Calculated properties

* wurtzite BP, (0001)-plane biaxial strain: +1%: HSE06@PBE calculated direct band gap 3.532 eV; vs measured: BP (F-43m): smallest direct gap 4.25 eV (film, photo- and electroreflectance)
* Rb2Sn2O3 in R-3m, +0.5% biaxial strain in the (0001) plane: HSE06@PBE calculated direct band gap 1.909 eV
* MgZnBr4 in P2/m: HSE06@PBE calculated direct band gap 4.537 eV
* orthorhombic CsYHgSe3 in Cmcm, no. 63, biaxially strained by +2% in the (001) plane, cell otherwise fixed: GGA-PBEsol calculated direct band gap 1.345 eV; vs measured: unstrained CsYHgSe3 (Cmcm): band gap 2.54 eV (single crystal, (001) face, single-crystal optical absorption)